Calculations on Pt7Au [Fm-3m] with WC yield a volume of 15.4 Å³/atom.
With HSE06 hybrid DFT, we obtain for RhPtAl2 [P4/mmm] a volume of 13.7 Å³/atom.
With DFT (PBEsol), we obtain for Cd2ZnSe3 [Cc] a volume of 26.0 Å³/atom.
With HSE06 hybrid DFT, we obtain for Mg2Cd3S4Se [R3m] (-0.75% biaxial strain in the (10-10) plane) a volume of 24.8 Å³/atom.
In experiments on PbP2O6 (P21/c), the volume is 13.91 Å³/atom (diffraction). Calculations on PbP2O6 [C2/m] with r2SCAN meta-GGA yield a volume of 14.9 Å³/atom.
With SevenNet-l3i5 (machine-learned potential), we obtain for Ag3Si2 [R-3m] a volume of 17.0 Å³/atom.
In experiments on unstrained InTe (Fm-3m), the volume is 29.22 Å³/atom (diffraction). Calculations on indium(II) telluride [R-3m] ((0001)-plane biaxial strain: -0.8%) with r²SCAN+D3(BJ) yield a volume of 35.7 Å³/atom.
With DFT (PBEsol), we obtain for IrCuY2 [P4/mmm] a volume of 19.6 Å³/atom.
Calculations on TiPt4Al3 [I4/mmm] with r²SCAN+SOC yield a volume of 14.8 Å³/atom.
Calculations on SnCo2Si2 [P-3m1] with DFT (PBEsol) yield a volume of 13.8 Å³/atom.
With rVV10, we obtain for SbGaSSe2 [R3m] a volume of 26.8 Å³/atom.
With r2SCAN meta-GGA, we obtain for ordered KLiSe0.25S0.25Te0.5 [I4mm] a volume of 26.5 Å³/atom.
With r2SCAN meta-GGA, we obtain for ordered ScTe0.5S0.5 [P6_3/mmc] a volume of 21.0 Å³/atom.
With PET-OMAD-S (machine-learned potential), we obtain for stannite AZTS ((110)-plane biaxial strain: +0.5%) a volume of 22.4 Å³/atom.
Calculations on GeBi4Te7 [P-3m1] (uniaxial [11-20] strain of -1.6%) with GFN1-xTB (tight binding) yield a volume of 28.8 Å³/atom.
With DFT (PBEsol), we obtain for Nb2LaSrO6 [I-42m] a volume of 12.9 Å³/atom.
With HSE06 hybrid DFT, we obtain for CaIn2O4 [Fd-3m] (-1.2% biaxial strain in the (001) plane) a volume of 14.1 Å³/atom.
With HSE06 hybrid DFT, we obtain for In2BSb3 [P3m1] a volume of 29.2 Å³/atom.
Experimentally, NiCN2 (P63/mmc) has a volume of 9.98 Å³/atom (293 K, diffraction). With revPBE0, we obtain for NiCN2 [R-3m] a volume of 10.3 Å³/atom.
With DFT (PBEsol), we obtain for Mo4Nb [R-3m] a volume of 15.7 Å³/atom.
With HISS, we obtain for Ag4Si [Im-3m] a volume of 20.5 Å³/atom.
With MS1, we obtain for YLiGa [P63/mmc] (at 4 GPa) a volume of 19.8 Å³/atom.
With HSE06 hybrid DFT, we obtain for NbLuS4 [P2/c] a volume of 21.1 Å³/atom.
With HSE06 hybrid DFT, we obtain for RuCaSr2Se6 [I4/m] a volume of 25.9 Å³/atom.